DFT results

K2S [Fm-3m], (111) surface, 17.0 Å film by TPSS -> calculated direct band gap 2.428 eV
gallium aluminum antimonide (Ga$_2$Al$_3$Sb$_5$) [C2], (100) slab, 19.4 Å film by HSE06@PBE -> calculated direct band gap 0.976 eV
InGaNSb [P3m1], (11-20) surface, 7.7 Å film by RPBE+D3 -> calculated direct band gap 0.373 eV
hafnium tin oxide (HfSnO$_4$) [Cmmm], (010) slab, 13.7 Å film by HSE06@PBE -> calculated direct band gap 3.713 eV
Ga$_2$SeS [C2/m], 2D sheet, 1 layer by rev-vdW-DF2 -> calculated direct band gap 2.152 eV
SiS$_2$, thin film exposing the (110) face, about 10 Å thick, with O for the outermost S by GGA-PBE -> calculated direct band gap 3.089 eV
ZnHgSSe [P3m1], (11-20) surface, 4.1 Å film by HSE06 hybrid DFT -> calculated direct band gap 2.987 eV
barium cadmium phosphide (BaCd$_2$P$_2$) [P$\bar{3}$m1], (11$\bar{2}$0) slab, 6.7 Å film by r2SCAN meta-GGA -> calculated direct band gap 0.840 eV; vs experiment: bulk BaCd2P2 (P-3m1): band gap 1.46 eV (powder, photoluminescence)
mercury selenide (HgSe) [P3$_2$21] by GGA-PBEsol -> calculated direct band gap 0.936 eV; vs experiment: HgSe (F-43m): band gap 0.0 eV (zero-gap material)
barium gallium nitride (Ba$_3$GaN$_3$), thin film exposing the (0001) face, about 8 Å thick (on the ordered crystal's own axes) by HSE06 hybrid DFT -> calculated direct band gap 1.529 eV
(11$\bar{2}$0) In$_2$Al$_3$AsSb$_4$ surface [R3m], 4.4 Å film by PBE+D3(BJ) -> calculated direct band gap 1.462 eV
Al2O3 [R3m], (11-20) surface, 9.0 Å film by DFT-LDA -> calculated direct band gap 3.489 eV; vs experiment: bulk Al2O3 (hR10, R-3c): band gap 8.7 eV (ceramic, >99% purity)
Li$_2$ClBr [P3m1] by GGA-PBEsol -> calculated direct band gap 5.030 eV
PdPtCl4 [Pc], sheet, 1 layer by HSE06@PBE -> calculated direct band gap 2.714 eV
W2Mo2S5Se3 [Cm], sheet, 2 layers by HSE06@PBE -> calculated direct band gap 1.960 eV
(010) monoclinic ZnWO$_4$ surface, 5.8 Å film by HSE06@PBE -> calculated direct band gap 5.267 eV
In$_4$Ga$_2$Se$_5$S [Cm], 2D sheet, 1 layer by HSE06@PBE -> calculated direct band gap 2.567 eV
GaSBr [Pmmn] by DFT-LDA -> calculated direct band gap 1.317 eV
indium iodide (InI) [Cmcm] by HSE06@PBE -> calculated direct band gap 1.765 eV
TlBiSeTe [R3m], (11-20) surface, 8.7 Å film by HSEsol -> calculated direct band gap 1.420 eV
rhombohedral GeBiSbTe4 [R3m], two-dimensional crystal, 1 ML by optB86b-vdW -> calculated direct band gap 0.964 eV; vs experiment: bulk GeBiSbTe4 (trigonal, R-3m): band gap 0.2 eV
GeSSe [P3m1], 2D sheet, 3 layers by HSE06 hybrid DFT (remark: doubtful: the step to a band edge, which was taken from another method's bands, may not hold here) -> calculated direct band gap 1.067 eV
alpha-SnO [P4/nmm], 2D sheet, 1 layer by GGA-PBEsol -> calculated direct band gap 3.171 eV; vs experiment: bulk SnO (P4/nmm): smallest direct gap 2.27 eV
indium yttrium aluminum nitride (InY$_2$AlN$_4$) [P3m1], (11$\bar{2}$0) slab, 7.2 Å film by GGA-PBEsol -> calculated direct band gap 1.229 eV
tungsten molybdenum selenide (WMoSe$_4$) [Pmmn] by GGA-PBEsol -> calculated direct band gap 1.016 eV; vs experiment: WMoSe4 (alloy, P63/mmc): smallest direct gap 1.6 eV (80 K, reflectance)
(11$\bar{2}$0) InAlAsSb surface [R3m], 6.6 Å film by GGA-PBEsol -> calculated direct band gap 0.471 eV
strontium calcium titanium oxide (SrCaTi$_2$O$_6$) [I$\bar{4}$2m], (100) slab, 10.8 Å film by HSE06 hybrid DFT -> calculated direct band gap 4.162 eV
(11$\bar{2}$0) RbSrCO$_3$F surface [P$\bar{6}$m2], 13.2 Å film by HSE06 hybrid DFT -> calculated direct band gap 5.131 eV
(100) In$_3$P$_2$Sb surface [I$\bar{4}$m2], 8.6 Å film by HSE06 hybrid DFT -> calculated direct band gap 1.390 eV
scandium aluminum nitride (ScAlN$_2$), thin film exposing the (11$\bar{2}$0) face, about 9 Å thick ({110} on the underlying cubic axes), with B for the outermost Al by PW91 -> calculated direct band gap 1.187 eV
lithium indium fluoride (LiInF$_4$) [Pbcn], (010) slab, 11.7 Å film by PBEsol+D3 -> calculated direct band gap 3.110 eV
Ga$_2$TeSe [Cm], 2D sheet, 1 layer by PBE+D3 -> calculated direct band gap 1.751 eV; vs experiment: GaTe0.5Se0.5 (alloy, monoclinic, C2/m): band gap 1.8 eV (nanostructure, photoluminescence)